Crystal; Space group; measured; Theory; Result
LaGaSe2; Pm; -; DFT-HSE06; computed least direct gap 1.72 eV
AlHSe₂; #6; -; DFT-r2SCAN; magnetic moment 0.00 μB/atom
FeSbV; #194; -; OFR2; "density 8.80 g/cm³; states at Fermi level 1.05 per eV per atom"
γ-triphosphorus pentanitride; -; P3N5 (phase not stated): formation enthalpy -71.4 kcal/mol (298 K); the RPA on formation and cohesion (on r2SCAN's orbitals); "formation energy by the RPA -0.18 eV per atom; cohesive energy by the RPA 4.42 eV per atom"
Al7BN8; Cm; -; DFT-r2SCAN; magnetic moment 0.00 μB/atom
Zr4SiC3; P63/mmc; -; DFT-r2SCAN; "density 6.06 g/cm³; energy above competing phases 54 meV/atom; cohesive energy 7.23 eV/atom; states at Fermi level 0.24 per eV per atom"
GaTaV; #74; -; DFT-r2SCAN; formation energy -0.28 eV/atom
AgCdCuSiTe₄; #82; -; DFT-HSE06; "computed least direct gap 1.17 eV; computed band gap with spin-orbit coupling 0.94 eV"
Ba₂MgTe₃; #62; -; DFT-r2SCAN; formation energy -1.76 eV/atom
HLi₂O₈P₂Sc; #4; -; DFT-HSE06; computed band gap 6.96 eV
MnS₄Zn₃; #156; -; DFT-HSE06; computed band gap 3.31 eV
CdSSeZn; #160; Cd0.5Zn0.5S0.5Se0.5 (wurtzite, P63mc): band gap 2.43 eV (film, 300 K, optical transmission); r2SCAN+rVV10; computed band gap 1.62 eV